PBEsol predicts that LaNi2P2 (I4/mmm) (on the lattice of CaNi2P2) has an ab-plane electron-phonon resistivity at room temperature of 20.72 micro-ohm cm, a c-axis ρe-ph at room temperature of 12.11 micro-ohm cm, an electron-phonon coupling strength λ of 0.264 and an electron mean free path λ (300 K) of 10.38 nm. In experiments on unstrained LaNi2P2 (I4/mmm), the resistivity is 152 μΩ cm (polycrystal, 300 K, four-probe ac).
PBEsol predicts that rocksalt SnAs (Fm-3m, cubic) (+2% uniaxial strain along [001], other dimensions held) has an ab-plane electron-phonon resistivity at room temperature of 8.223 micro-ohm cm, a c-axis ρe-ph at room temperature of 10.53 micro-ohm cm, an electron-phonon coupling strength λ of 0.536 and an electron mean free path λ (300 K) of 10.81 nm. In experiments on unstrained SnAs (Fm-3m), the resistivity is 50 μΩ cm (298 K) and the electron–phonon coupling constant is 0.66 (single crystal, by McMillan's formula, inverted McMillan equation from Tc and calorimetric Debye temperature).